Calculated properties

DFT (r2SCAN) gives the Co<sub>S</sub>[0] defect in CoPS [Pmn2<sub>1</sub>, #31] (24-atom cell, from the pure elements) a formation energy of 3.74 eV.
DFT (LDA) gives NbTa<sub>2</sub>Se<sub>6</sub>H<sub>3</sub> [Cm, #8] a formation energy of -0.84 eV/atom.
DFT (r2SCAN) gives Au<sub>2</sub>RhSc(100) [I4/mmm, #139] (7.8 Å film) a density of states within about 0.2 eV of the Fermi level of 0.508 states/eV per atom.
DFT-PBEsol gives In6AlGaPtO8 [F-43m] a formation energy of -1.65 eV/atom.
PBEsol+D3(BJ) predicts that BaGa4Al3 [P4/mmm] has a density of states within about 0.4 eV of the Fermi level of 0.288 states/eV per atom, a shear modulus (Hill average) of 39.19 GPa, a Young's modulus (Hill average) of 97.83 GPa, an elastic constant C11 of 108.8 GPa, an elastic constant C12 of 44.13 GPa and an elastic constant C13 of 35.08 GPa.
hybrid DFT (HSE06) predicts that Ge substituting for Se in chalcopyrite AgGaSe2 [I-42d] (1 in 16) has a lattice constant c of 11.07 Å, a mean distance from the doped site to its 4 nearest neighbours of 2.490 Å and a change in volume per atom of -0.478 %.
DFT (r2SCAN) gives the Si<sub>Ga</sub> defect in SnGaCo [F-43m, #216] (1 in 8) a density of states within about 0.4 eV of the Fermi level of 0.660 states/eV per atom.
HSE03 gives TaRuCu4 [F-43m] a density of states within about 0.4 eV of the Fermi level of 0.469 states/eV per atom.
DFT (LDA) predicts that Ga<sub>5</sub>YLa<sub>4</sub> [P4/mmm, #123] has a density of states within about 0.2 eV of the Fermi level of 0.573 states/eV per atom.
MS-B86bl gives Ag<sub>2</sub>Au<sub>6</sub>Mn(100) [C2/m, #12] (8.6 Å film) a density of states within about 0.2 eV of the Fermi level of 0.312 states/eV per atom and a largest spin moment on one atom of 4.273 μB.
DFT (r2SCAN) predicts that PtBaGe [P2<sub>1</sub>3, #198] has a volume of 26.1 Å³/atom. Experiment gives PtBaGe (P213) a volume of 25.59 Å³/atom (diffraction).
DFT (LDA) gives TlF [Pbcm, #57] (remark: doubtful) a volume of 19.5 Å³/atom. Measurements on TlF (Pbcm) find a volume of 21.68 Å³/atom (diffraction).